## CoCuAl₄ (R-3m)
DFT (r2SCAN) results
cell volume per atom: 15.3 A^3/atom

## Zn₂SiO₄ (I-42m)
hybrid DFT (HSE06) results
calculated direct gap E_g,dir: 5.156 eV
experiment: Zn2SiO4 (willemite, R-3): band gap = 5.4 eV

## InB₄NAs₄ (R3m)
PBE0 results
calculated direct gap E_g,dir: 1.672 eV

## Rh₂ZnIn (P4/mmm), using the Rh₂ZnAl cell parameters
DFT (r2SCAN) results
remark: without LO-TO splitting
maximum zone-center phonon frequency (no LO-TO splitting): 262 1/cm

## Fe5Ge (P-3m1)
DFT-LDA results
E_form: -0.12 eV atom⁻¹

## Ta₃AlC₂ MAX phase, uniaxial strain ∥ [0001]: +1.5%
DFT (r2SCAN) results
cell volume per atom: 13.3 A^3/atom
experiment: unstrained Ta3AlC2 (P63/mmc): volume = 13.18 Å³/atom (293 K, diffraction)

## HfZrZnIn (I4/mmm)
DFT (PBEsol) results
E_form: -0.27 eV atom⁻¹

## NaZnAsO₄ (I-4)
DFT (PBEsol) results
cell volume per atom: 15.0 A^3/atom

## In2Al2PN3 (P3m1)
TASK results
D(E) averaged from about 0.2 eV below to about 0.2 eV above E_F: 0.036 states/eV per atom

## ordered AgBr₀.₂I₀.₈ (I4/mmm)
mBEEF results
calculated direct gap E_g,dir: 2.619 eV

## Hf3Ti2In (Cmmm)
DFT (PBEsol) results
cell volume per atom: 19.7 A^3/atom

## Hg₄Zn₃Se₂Te₅ (R3m), ε_biax = +2.4% in the (11-20) plane, all other strains zero
PET-OMAD-S (machine-learned potential) results
remark: without LO-TO splitting
maximum zone-center phonon frequency (no LO-TO splitting): 199 1/cm